{"formula": "FeWN2", "sg": "P63/mmc", "xc": "DFT (r2SCAN)", "cell volume per atom [Å3/atom]": 9.8}
{"formula": "RbOCN (rubidium cyanate)", "sg": "Ima2", "xc": "DFT (r2SCAN)", "cell volume per atom [Å3/atom]": 18.2}
{"formula": "Sn2PdRu3Mg2", "sg": "P-4m2", "xc": "DFT (r2SCAN)", "cell volume per atom [Å3/atom]": 15.7}
{"formula": "TlOsY2", "sg": "P4/mmm", "xc": "DFT (r2SCAN)", "cell volume per atom [Å3/atom]": 23.5}
{"formula": "ThPtO4", "sg": "P21212", "xc": "r2SCAN+rVV10", "cell volume per atom [Å3/atom]": 13.6}
{"formula": "CuYLi2As2", "sg": "P3m1", "xc": "DFT (PBE)", "cell volume per atom [Å3/atom]": 16.9}
{"formula": "Mn3Na2I8", "sg": "R-3m", "xc": "r2SCAN+U", "cell volume per atom [Å3/atom]": 36.6}
{"formula": "SnIn4TeBr4", "sg": "P-4m2", "xc": "HSEsol", "cell volume per atom [Å3/atom]": 31.0}
{"formula": "NbI3 (niobium triiodide)", "sg": "P63/mcm", "xc": "DFT (r2SCAN)", "cell volume per atom [Å3/atom]": 39.7}
{"formula": "LiMoO2", "sg": "R-3m", "xc": "r2SCAN+U", "cell volume per atom [Å3/atom]": 10.1}
{"formula": "ScNb3O6", "sg": "P6322", "xc": "DFT (PBE)", "cell volume per atom [Å3/atom]": 12.1}
{"formula": "VFe2TlS4", "sg": "Cm", "xc": "r2SCAN+rVV10", "cell volume per atom [Å3/atom]": 24.4}
{"formula": "La4Zr3O12", "sg": "P1", "xc": "DFT (PBE)", "cell volume per atom [Å3/atom]": 15.1}
{"formula": "PtMgNaH6", "sg": "F-43m", "xc": "DFT (r2SCAN)", "cell volume per atom [Å3/atom]": 8.8}
{"formula": "NiSe2 (nickel diselenide)", "sg": "P-3m1", "xc": "r2SCAN+rVV10", "cell volume per atom [Å3/atom]": 18.1, "experiment": "NiSe2 (Pa-3): volume 17.65 Å³/atom (diffraction)"}
{"formula": "Co4Cu3YO12", "sg": "Im-3", "xc": "r2SCAN+U", "cell volume per atom [Å3/atom]": 8.9}
{"formula": "USiO5", "sg": "P4/n", "xc": "DFT (r2SCAN)", "cell volume per atom [Å3/atom]": 13.8}
{"formula": "AgMgScS3", "sg": "Imm2", "xc": "r2SCAN+rVV10", "cell volume per atom [Å3/atom]": 18.6}
{"formula": "LaCs3F6", "sg": "P-31c", "xc": "DFT (r2SCAN)", "cell volume per atom [Å3/atom]": 28.7}
{"formula": "Pb6Rh3Ba", "sg": "Cmcm", "xc": "DFT (r2SCAN)", "cell volume per atom [Å3/atom]": 25.8}
{"formula": "K2BaMgBi2", "sg": "Pmc21", "xc": "r2SCAN+rVV10", "cell volume per atom [Å3/atom]": 37.1}
{"formula": "TbAgS2", "sg": "P-421m", "xc": "DFT (r2SCAN)", "cell volume per atom [Å3/atom]": 22.0}
{"formula": "CuKO", "sg": "I4/mmm", "xc": "r2SCAN+rVV10", "cell volume per atom [Å3/atom]": 19.1, "experiment": "volume 19.82 Å³/atom (diffraction)"}
{"formula": "KNiCrF6", "sg": "F-43m", "xc": "DFT (r2SCAN)", "cell volume per atom [Å3/atom]": 13.3}